DFT results

1. ordered W0.5Mo0.5N [P-3m1, No. 164], +1.2% biaxial strain parallel to (0001): GGA-PBEsol lattice parameter along the a axis 2.861 Å, unit-cell edge length c 5.653 Å, ρ 12.75 g/cm3, average nearest-neighbor distance 2.172 Å, shortest W–neighbor distance in the first coordination shell 2.170 Å, distance from tungsten to the furthest atom in its first coordination sphere 2.170 Å
2. PtCu2Al [C2/m, No. 12], under uniaxial strain of -2% in the [100] direction: GGA-PBE lattice parameter along the a axis 9.008 Å, length of lattice vector b 2.799 Å, unit-cell edge length c 4.415 Å, ρ 10.73 g/cm3, average nearest-neighbor distance 2.601 Å, shortest Al–neighbor distance in the first coordination shell 2.614 Å
3. SnZrGe2Si2N8 [Pm, No. 6], +3% biaxial strain parallel to (010): GGA-PBE lattice parameter along the a axis 8.516 Å, length of lattice vector b 3.109 Å, unit-cell edge length c 8.555 Å, ρ 4.416 g/cm3, average nearest-neighbor distance 1.856 Å, shortest Sn–neighbor distance in the first coordination shell 2.013 Å
4. MoHfP2 [P-3m1, No. 164]: GGA-PBE lattice parameter along the a axis 3.316 Å, unit-cell edge length c 6.758 Å, ρ 8.678 g/cm3, average nearest-neighbor distance 2.521 Å
5. Na4H3F [Pm-3m]: GGA-PBEsol lattice parameter along the a axis 4.746 Å, ρ 1.771 g/cm3, average nearest-neighbor distance 2.373 Å, shortest H–neighbor distance in the first coordination shell 2.373 Å, distance from hydrogen to the furthest atom in its first coordination sphere 2.373 Å
6. Cd4SSeTe2 [Pm]: GGA-PBE lattice parameter along the a axis 7.767 Å, length of lattice vector b 4.487 Å, unit-cell edge length c 7.775 Å, ρ 5.301 g/cm3, average nearest-neighbor distance 2.675 Å, β (conventional cell) 109.4 °
7. gamma-Ni: GGA-PBEsol lattice parameter along the a axis 3.462 Å, ρ 9.396 g/cm3, average nearest-neighbor distance 2.448 Å; vs expt.: a = 3.524 Å (face-centered cubic, 300 K), density = 8.9 g/cm³ (cubic, 293 K)
8. CoAu2Cu [C2/m, No. 12]: GGA-PBEsol lattice parameter along the a axis 8.649 Å, length of lattice vector b 2.740 Å, unit-cell edge length c 4.903 Å, ρ 14.99 g/cm3, average nearest-neighbor distance 2.656 Å, β (conventional cell) 99.92 °
9. SrNi2Ge2 [I4/mmm, No. 139]: GGA-PBEsol lattice parameter along the a axis 4.131 Å, unit-cell edge length c 10.18 Å, ρ 6.694 g/cm3, average nearest-neighbor distance 2.532 Å; vs expt.: a = 4.17, c = 10.25 Å
10. YAgTe2 [P-421m, No. 113], under uniaxial strain of -2% in the [110] direction: GGA-PBEsol lattice parameter along the a axis 6.838 Å, unit-cell edge length c 4.776 Å, ρ 6.723 g/cm3, average nearest-neighbor distance 2.875 Å, shortest Y–neighbor distance in the first coordination shell 2.936 Å, distance from yttrium to the furthest atom in its first coordination sphere 3.176 Å; vs expt.: unstrained YAgTe2 (tetragonal, AgGdTe2 type, P-421m): density = 6.45 g/cm³ (X-ray); unstrained YAgTe2 (low-temperature tetragonal, P-421m): a = 7.149, c = 4.593 Å (powder XRD)
11. ZrTiSi2 [Pmc21]: r²SCAN lattice parameter along the a axis 3.716 Å, length of lattice vector b 10.30 Å, unit-cell edge length c 6.798 Å, ρ 4.983 g/cm3, average nearest-neighbor distance 2.535 Å
12. Li2Zn3Te4 [P-43m]: GGA-PBEsol lattice parameter along the a axis 6.161 Å, ρ 5.114 g/cm3, average nearest-neighbor distance 2.663 Å, shortest Te–neighbor distance in the first coordination shell 2.652 Å, distance from tellurium to the furthest atom in its first coordination sphere 2.684 Å
13. CdZnW2O8 [P2], -3% uniaxial strain along [010]: LDA lattice parameter along the a axis 4.847 Å, length of lattice vector b 5.596 Å, unit-cell edge length c 5.004 Å, ρ 8.242 g/cm3, average nearest-neighbor distance 1.886 Å, shortest Zn–neighbor distance in the first coordination shell 2.037 Å
14. alpha-Ca, at 1 gigapascals: GGA-PBE lattice parameter along the a axis 5.431 Å, ρ 1.662 g/cm3, average nearest-neighbor distance 3.840 Å, shortest Ca–neighbor distance in the first coordination shell 3.840 Å, distance from calcium to the furthest atom in its first coordination sphere 3.840 Å, relative change in volume ΔV/V0 -5.102 %; vs expt.: Ca (Fm-3m) at ambient pressure: density = 1.52 g/cm³ (initial density of shock samples); Ca (α, fcc, Fm-3m) at ambient pressure: a = 5.56 Å (298 K)
15. TiSn2S2Se4 [P3m1], +1% uniaxial strain along [11-20]: PBE+D3(BJ) lattice parameter along the a axis 3.678 Å, unit-cell edge length c 17.66 Å, ρ 5.307 g/cm3, average nearest-neighbor distance 2.616 Å, shortest S–neighbor distance in the first coordination shell 2.580 Å, distance from sulfur to the furthest atom in its first coordination sphere 2.594 Å
16. RuCoSi4 [R-3m, No. 166]: GGA-PBEsol lattice parameter along the a axis 3.735 Å, unit-cell edge length c 20.28 Å, ρ 5.536 g/cm3, average nearest-neighbor distance 2.303 Å
17. RbAu3S2 [C2/m, No. 12]: r²SCAN lattice parameter along the a axis 19.96 Å, length of lattice vector b 4.426 Å, unit-cell edge length c 8.354 Å, ρ 7.292 g/cm3, average nearest-neighbor distance 2.487 Å, β (conventional cell) 113.9 °
18. In2GaAlO6 [R3, No. 146], under uniaxial strain of +2.4% in the [1-100] direction: GGA-PBE lattice parameter along the a axis 5.347 Å, unit-cell edge length c 13.74 Å, ρ 6.294 g/cm3, average nearest-neighbor distance 1.976 Å, shortest Al–neighbor distance in the first coordination shell 1.896 Å, distance from aluminum to the furthest atom in its first coordination sphere 2.063 Å
19. MgCd2ZnTe4 [Cm], +0.5% uniaxial strain along [001]: GGA-PBE lattice parameter along the a axis 15.17 Å, length of lattice vector b 4.573 Å, unit-cell edge length c 7.991 Å, ρ 5.017 g/cm3, average nearest-neighbor distance 2.763 Å, shortest Zn–neighbor distance in the first coordination shell 2.682 Å
20. Li2AgHF2 [P-3m1, No. 164]: GGA-PBEsol lattice parameter along the a axis 2.906 Å, unit-cell edge length c 8.147 Å, ρ 4.481 g/cm3, average nearest-neighbor distance 2.081 Å, shortest H–neighbor distance in the first coordination shell 2.054 Å, distance from hydrogen to the furthest atom in its first coordination sphere 2.054 Å
21. PtNi3Si4 [Pm, No. 6]: GGA-PBEsol lattice parameter along the a axis 5.214 Å, length of lattice vector b 3.417 Å, unit-cell edge length c 5.660 Å, ρ 7.963 g/cm3, average nearest-neighbor distance 2.298 Å, β (conventional cell) 90.24 °
22. δ-WN [P-6m2], -0.75% uniaxial strain along [11-20]: GGA-PBE lattice parameter along the a axis 2.865 Å, unit-cell edge length c 2.910 Å, ρ 15.95 g/cm3, average nearest-neighbor distance 2.199 Å, shortest W–neighbor distance in the first coordination shell 2.199 Å, distance from tungsten to the furthest atom in its first coordination sphere 2.204 Å; vs expt.: unstrained WN (P-6m2): a = 2.89, c = 2.83 Å (diffraction); unstrained WN (hexagonal, P-6m2): density = 15940 kg/m³
23. Ta5Ge3 [I4/mcm, No. 140], +0.75% biaxial strain parallel to (001): GGA-PBE lattice parameter along the a axis 6.716 Å, unit-cell edge length c 12.03 Å, ρ 13.74 g/cm3, average nearest-neighbor distance 2.660 Å, shortest Ge–neighbor distance in the first coordination shell 2.599 Å, distance from germanium to the furthest atom in its first coordination sphere 3.008 Å; vs expt.: unstrained Ta5Ge3 (α, I4/mcm): a = 6.599, c = 12.01 Å
24. ScAl2P3 [P-6m2]: GGA-PBEsol lattice parameter along the a axis 3.593 Å, unit-cell edge length c 8.964 Å, ρ 3.178 g/cm3, average nearest-neighbor distance 2.526 Å